Simulation summary

compound & space group & system & method & remark & result & measured \\
\hline
Sc2AlSb3 & P-6m2 & - & vdW-DF-cx & - & ΔH$_{f}$ -0.6 eV atom⁻¹ & - \\
In2Al2AsSb3 & Pmm2 & - & hybrid DFT (HSE06) & - & theoretical electronic band gap 1.0 eV & - \\
trizinc diarsenide & Ia$\bar{3}$, no. 206 & under biaxial strain of +2% in the (001) plane & DFT (PBE) & - & volume per atom 22 Å3/atom & unstrained Zn3As2 (Pn-3m): volume = 19.61 Å³/atom (diffraction) \\
Au$_{2}$BiS$_{4}$Sb & Cc, no. 9 & - & r²SCAN+rVV10 & - & hole conductivity effective mass (directional harmonic mean) 0.660 m₀ & - \\
Ga2AlN3 & Immm & - & SevenNet-l3i5+D3(BJ) (machine-learned potential) & - & arithmetic mean of the Voigt and Reuss shear moduli 112.3 GPa; isotropic Young's modulus in the Voigt–Reuss–Hill (VRH) scheme 291.0 GPa & - \\
Co2IrSi6 & I4/mmm & - & DFT (PBE) & - & lowest optical-branch frequency at the BZ center (negative for an imaginary mode) 99.75 1/cm & - \\
zinc-blende lithium fluoride & F$\bar{4}$3m, no. 216 & - & SevenNet-0 (machine-learned potential) & - & ΔH$_{f}$ -2.9 eV atom⁻¹ & LiF (Fm-3m): formation enthalpy = -613.4 kJ/mol (298 K) \\
O$_{6}$Pb$_{2}$SnTi & I4/m, no. 87 & - & DFT (PBEsol) & - & lowest optical-branch frequency at the BZ center (negative for an imaginary mode) -73.48 1/cm; average high-frequency dielectric constant 7.141 & - \\
rhombohedral cesium tribromogermanate & - & under biaxial strain of -1% in the (0001) plane & DFT (PBE) & doubtful & average high-frequency dielectric constant 4.090; directionally averaged long-wavelength refractive index 2.022 & - \\
ZrNbN2 & P-6m2 & +1.5% biaxial strain in the (0001) plane & SevenNet-l3i5 (machine-learned potential) & - & lowest optical-branch frequency at the BZ center (negative for an imaginary mode) 141.8 1/cm & - \\
rock-salt ZrN & Fm-3m & -0.8% uniaxial strain along [110] & rev-vdW-DF2 & - & electronic density of states near the Fermi level (within about 0.2 eV) 0.330 states/eV per atom; average electron speed at the Fermi level 10.22 10⁵ m/s; E$_{strained}$ − E$_{unstrained}$ 0.769 meV atom⁻¹; σ (uniaxial, tension positive) -2.659 GPa & - \\
Ag$_{2}$InSn & P3m1, no. 156 & - & PET-MAD-S 1.6 (machine-learned potential) & without LO-TO splitting & maximum zone-center phonon frequency (no LO-TO splitting) 152 1/cm & - \\
Ge$_{3}$HfO$_{8}$ & Cm, no. 8 & - & MACE-MPA-0+D3(BJ) (machine-learned potential) & - & volume per atom 12 Å3/atom & - \\
PSe & P$\bar{3}$m1, no. 164 & - & PBE+D3(BJ) & - & volume per atom 19 Å3/atom & - \\
zinc-blende Sn$_{0.5}$Ge$_{0.5}$ & - & - & WC & - & arithmetic mean of the Voigt and Reuss shear moduli 30.14 GPa; isotropic Young's modulus in the Voigt–Reuss–Hill (VRH) scheme 75.86 GPa; energy per atom referenced to the P$\bar{3}$m1 structure -96.25 meV atom⁻¹; Poisson's ratio (Voigt–Reuss–Hill average) 0.258; hardness (Vickers, empirical estimate) 4.552 GPa; isotropic aggregate V$_{P}$ 4.123 km/s & - \\
PdNi4 & R-3m & spins ferromagnetic & DFT (PBEsol) & - & lattice parameter a 2.547 Å; c lattice constant 30.47 Å; volumetric mass density 9.933 g/cm³; avg. NN distance r$_{NN}$ 2.454 Å & - \\